Computed values

Mg3N2 in Ia-3 / r2SCAN / mass density: 2.74 g/cm³ / ΔE vs. competing phases: -366 meV per atom / energy of cohesion: 3.86 eV atom⁻¹; vs experimental value: density 2.712 g/cm³ (Mn2O3 type), cohesive energy 439.58 kcal/mol (0 K)
monoclinic Bi₅Fe₂O₁₂ in C2/m / r2SCAN (remark: only rough, in a semimetal) / ωp,mid/ωp,max (principal values): 0.64
bixbyite indium oxide in Ia3̄ / r2SCAN / mass density: 7.04 g/cm³ / ΔE vs. competing phases: -519 meV per atom / energy of cohesion: 4.51 eV atom⁻¹; vs experimental value: density 7.18 g/cm³ (cubic, 298 K), cohesive energy 4.46 eV per atom (heats of formation)
sinoite (disilicon dinitride oxide) / PBEsol / shear modulus μ: 93 GPa / E: 223 GPa; vs experimental value: shear modulus 100 GPa (ceramic, 99.6% dense), Young's modulus 216.5 GPa (polycrystal, 100% dense, ultrasonic pulse-echo overlap and resonance)
orthorhombic CaGaON in Pca2₁ / HSE06 / ΔEf: -1.61 eV atom⁻¹
orthorhombic Mg₃TeSe₂ in Cmc2₁, temperature: 300 / r²SCAN+rVV10 / r2SCAN-BTE phonon thermal conductivity at 300 K, maximised over all directions: 10.34 W/mK / isotropic average of the lattice thermal conductivity tensor at 300 K without isotopic disorder (phonon Boltzmann equation, r2SCAN meta-GGA): 9.33 W/mK / τ_4ph⁻¹/τ_tot⁻¹ for heat-carrying modes (r2SCAN-BTE, T = 300 K): 14.7 % / phonon mean free path at 50% cumulative lattice thermal conductivity at 300 K (BTE, r2SCAN): 82.5 nm / κ_lat along the a axis at 300 K from the phonon Boltzmann equation in r2SCAN: 7.88 W/mK / phonon thermal conductivity along b at 300 K from r²SCAN Boltzmann transport calculations: 8.46 W/mK
BaCa3Ti4O12 in I4mm / r²SCANh / atomic volume: 12.1 Å^3/atom
(130) orthorhombic indium monosulfide surface in Pnnm / r²SCAN+rVV10 / surface energy: 0.71 J m⁻²